Calculated properties

tetragonal TiGeO4 (I-4m2), +2% equibiaxial strain in (001), other strain components zero / r²SCAN / ⟨dNN⟩: 1.916 angstrom / shortest Ti–neighbor distance in the first coordination shell: 1.961 angstrom / longest center-to-vertex distance in the Ti coordination polyhedron: 2.004 angstrom
tetragonal Hf4N3 (I4/mmm) / PBEsol / E_form: -1.62 eV atom⁻¹
tetragonal aluminum antimonide (P42/mnm) / r²SCAN / lowest optical phonon frequency at Γ (imaginary shown as negative): 15.88 cm-1
trigonal SrBi2S6 (P-31m), uniaxial strain ∥ [1-100]: +1% / mBEEF / elastic strain energy: 0.322 meV atom⁻¹ / applied uniaxial stress (σ > 0 for tension): 0.381 GPa
ZnGeO3 (Amm2), +1.6% uniaxial strain along [010] / r²SCAN / lowest optical phonon frequency at Γ (imaginary shown as negative): 72.58 cm-1 / one-third of the trace of the high-frequency dielectric tensor: 3.123 / n∞ (orientational average): 1.767
orthorhombic titanium(IV) nitride (Pnma) / PET-MAD-S 1.6+D3(BJ) (machine-learned potential) / lowest optical phonon frequency at Γ (imaginary shown as negative): 56.74 cm-1
tetragonal WRh6Sn (P4/mmm) / r²SCAN / unit-cell edge length a: 3.872 angstrom / c-axis lattice parameter: 7.782 angstrom / crystal density: 13.09 g/cm3 / ⟨dNN⟩: 2.688 angstrom
orthorhombic B3PAsSb (Imm2) / r²SCAN / electron effective mass m*: 0.33 m₀
tetragonal PdNiGe (P4/nmm), under uniaxial strain of +1.5% in the [110] direction, other dimensions fixed / PBEsol (remark: without LO-TO splitting) / maximum zone-center phonon frequency (no LO-TO splitting): 294 cm-1
rhombohedral InAl4P4Sb (R3m), uniaxial strain ∥ [11-20]: -1.5% / HSE06 / calculated minimum direct band gap: 1.357 eV
hexagonal bismuth selenochloride (P63mc) / DD-RSH-CAM / calculated E_gap: 2.31 eV
Hf2Zr2C (P4/mmm) / PBEsol (remark: doubtful) / electronic density of states near the Fermi level (within about 0.2 eV): 1.168 states/eV per atom
orthorhombic TiV2Mo9 (Immm) / PET-MAD-S 1.6 (machine-learned potential) / E_form: -0.13 eV atom⁻¹
SnGe7 (I-42m) / PBEsol (remark: without LO-TO splitting) / maximum zone-center phonon frequency (no LO-TO splitting): 275 cm-1; vs experimental value: Ge0.875Sn0.125 (alloy, diamond cubic, biaxially strained, Fd-3m): highest zone-centre phonon 295 cm⁻¹ (film, 125 K, Raman spectroscopy)
rhombohedral Sn3H12GaN (R3m) / HSE06+D3 (remark: without LO-TO splitting) / maximum zone-center phonon frequency (no LO-TO splitting): 1989 cm-1
Mg3BN3 (P4/mmm) / r²SCAN / atomic volume: 10.6 Å3/atom; vs experimental value: Mg3BN3 (P63/mmc): volume 12.46 Å³/atom (diffraction)